DFT results

Within r²SCAN, ScInN2 (space group P4/nmm) is found to have a CBM effective mass of 0.35 mₑ.
CuAl$_3$ (space group I4/mmm) was studied in GGA-PBEsol, where its average volume per atom equals 14.8 A^3/atom.
Within EAM (force field), WMo$_2$Pt (space group P4/mmm) is found to have an elastic stiffness constant C$_{44}$ of 54.45 GPa, a Poisson's ratio from the Hill-averaged bulk and shear moduli of 0.399, a polycrystalline P-wave velocity of 3.673 km s⁻¹, a S-wave velocity of the polycrystalline material of 1.504 km s⁻¹ and a Θ$_D$ (elastic) of 198.1 K.
Within GGA-PBEsol, rutile-type silica (at 4 GPa) is found to have a unit-cell parameter a of 4.174 Å, a lattice constant c of 2.672 Å, a volumetric mass density of 4.286 g/cm³, an average nearest-neighbor distance of 1.762 Å, a smallest first-neighbour distance of silicon of 1.762 Å and a longest Si–X distance (X = first-shell neighbor) of 1.803 Å. As measured, SiO2 (stishovite, P42/mnm) at ambient pressure has a = 4.178 Å (296 K, X-ray diffraction) and a density of 4.3 g/cm³.
Within GGA-PBEsol, Ga3AlP4 (space group I-42m) is found to have a theoretical VBM–CBM gap of 1.48 eV.
fcc aluminum (+1% [110] uniaxial strain) was studied in PET-MAD-S 1.6 (machine-learned potential), where its average volume per atom equals 16.0 A^3/atom. In experiments on unstrained Al (Fm-3m), the volume is 16.60 Å³/atom (diffraction).
Within WC, nickeline (NiAs) (space group P63/mmc) (at 2 GPa) is found to have a DOS within ~0.2 eV of E$_F$ of 0.545 states/eV per atom and an average band velocity magnitude at E$_F$ of 5.864 10⁵ m/s.
Within GGA-PBEsol, T2-MgAl$_2$C$_2$ (space group P$\bar{3}$m1) (at 8 GPa) is found to have a lowest optical-branch frequency at the BZ center (negative for an imaginary mode) of 255.8 cm⁻¹, a lattice thermal conductivity (κ$_{xx}$ + κ$_{yy}$ + κ$_{zz}$)/3 at room temperature of 24.27 W/m-K, a basal-plane (⊥ c) lattice thermal conductivity at room temperature of 26.28 W/m-K, a c-axis lattice thermal conductivity at room temperature of 20.25 W/m-K and a mean κ$_{lat}$ of the monoisotopic crystal at room temperature of 25.12 W/m-K.
Within GGA-PBEsol, HfTaCN (space group P3m1) is found to have an electron-phonon resistivity at 300 K of 23.0 μΩ-cm.
wurtzite ZnO (space group P63mc) (-2.4% biaxial strain in the (0001) plane) was studied in GGA-PBEsol (remark: without LO-TO splitting), where its highest Γ-point phonon frequency equals 563 cm⁻¹. As measured, ZnO (P63mc) has a highest zone-centre phonon of 552 cm⁻¹ (the silent B1 mode, at 10 K, by inelastic neutron scattering, on a single crystal).
zinc-blende aluminum antimonide (-3% [110] uniaxial strain) was studied in GGA-PBE, where its theoretical VBM–CBM gap equals 0.95 eV. In experiments on unstrained AlSb (F-43m), the band gap is 1.6 eV.
CsBr2F (space group P4/mmm) (+2% biaxial strain in the (001) plane) was studied in r²SCAN, where its average volume per atom equals 34.6 A^3/atom.
Within GGA-PBEsol, hcp Li (space group P63/mmc) (+3% uniaxial strain along [0001]) (remark: doubtful: the k-mesh, or the interpolation on it, may be too coarse) is found to have a strain energy per atom of 1.787 meV per atom and a uniaxial stress (+ tensile, − compressive) of 1.039 GPa.
rock-salt zirconium nitride (space group Fm$\bar{3}$m) (at 8 GPa) was studied in GGA-PBEsol, where its λ$_{ep}$ equals 0.653 and its conduction-electron mean free path at room temperature equals 6.760 nm. Measurements on ZrN (Fm-3m) at ambient pressure find an electron–phonon coupling constant of 0.67.
Ir$_2$P (diiridium phosphide) (space group Fm$\bar{3}$m) was studied in GGA-PBE, where its DOS within ~0.2 eV of E$_F$ equals 0.305 states/eV per atom and its average band velocity magnitude at E$_F$ equals 9.763 10⁵ m/s.
cubic sodium sulphide was studied in PET-OMat-S (machine-learned potential), where its lattice thermal conductivity (κ$_{xx}$ + κ$_{yy}$ + κ$_{zz}$)/3 at room temperature equals 4.509 W/m-K and its mean κ$_{lat}$ of the monoisotopic crystal at room temperature equals 4.518 W/m-K.
ScAuSi (space group F$\bar{4}$3m) was studied in LDA, where its average volume per atom equals 18.7 A^3/atom. As measured, ScAuSi (P-6m2) has a volume of 17.42 Å³/atom (diffraction).
AlBPSb (space group P3m1) was studied in GGA-PBEsol, where its volumetric mass density equals 4.107 g/cm³, its average nearest-neighbor distance equals 2.153 Å, its unit-cell parameter a equals 3.748 Å, its lattice constant c equals 6.333 Å and its average distance from the Al site to its 3 nearest neighbors equals 2.336 Å.
Within GGA-PBEsol, 3C-silver (-1% (001) biaxial strain) is found to have an average volume per atom of 16.6 A^3/atom. Measurements on unstrained Ag (Fm-3m) find a volume of 16.87 Å³/atom (diffraction).
Within PET-OMAD-S (machine-learned potential), wulfenite (lead molybdate) (space group I4$_1$/a) is found to have an elastic stiffness constant C$_{44}$ of 23.86 GPa, a Poisson's ratio from the Hill-averaged bulk and shear moduli of 0.342, a polycrystalline P-wave velocity of 3.859 km s⁻¹, a S-wave velocity of the polycrystalline material of 1.889 km s⁻¹ and a Θ$_D$ (elastic) of 257.7 K. Experiment gives PbMoO4 (I41/a) a C44 of 26.4 GPa (single crystal, 293 K), a Poisson's ratio of 0.35, a longitudinal speed of sound of 3.66 km/s, a transverse speed of sound of 1.899 km/s (298 K, Hill average from single-crystal elastic constants, ultrasonic pulse) and a Debye temperature of 190 K (from elastic constants).
zinc-blende indium phosphide (space group F$\bar{4}$3m) (at 3 GPa) was studied in PET-MAD-S 1.6+D3(BJ) (machine-learned potential), where its lattice thermal conductivity (κ$_{xx}$ + κ$_{yy}$ + κ$_{zz}$)/3 at room temperature equals 60.67 W/m-K and its mean κ$_{lat}$ of the monoisotopic crystal at room temperature equals 61.29 W/m-K. When InP (zincblende, F-43m) at ambient pressure is measured, the thermal conductivity is 68 W/(m K) (298 K).
Within PET-OMAD-S (machine-learned potential), Sr$_4$H$_4$BrCl$_3$ (space group I4mm) is found to have an average volume per atom of 19.3 A^3/atom.
Within GGA-PBEsol, TaW$_2$N$_3$ (space group P$\bar{6}$m2) is found to have an average volume per atom of 10.2 A^3/atom.
Within GGA-PBEsol, ZrTiSi$_4$ (space group F222) is found to have a theoretical VBM–CBM gap of 0.00 eV.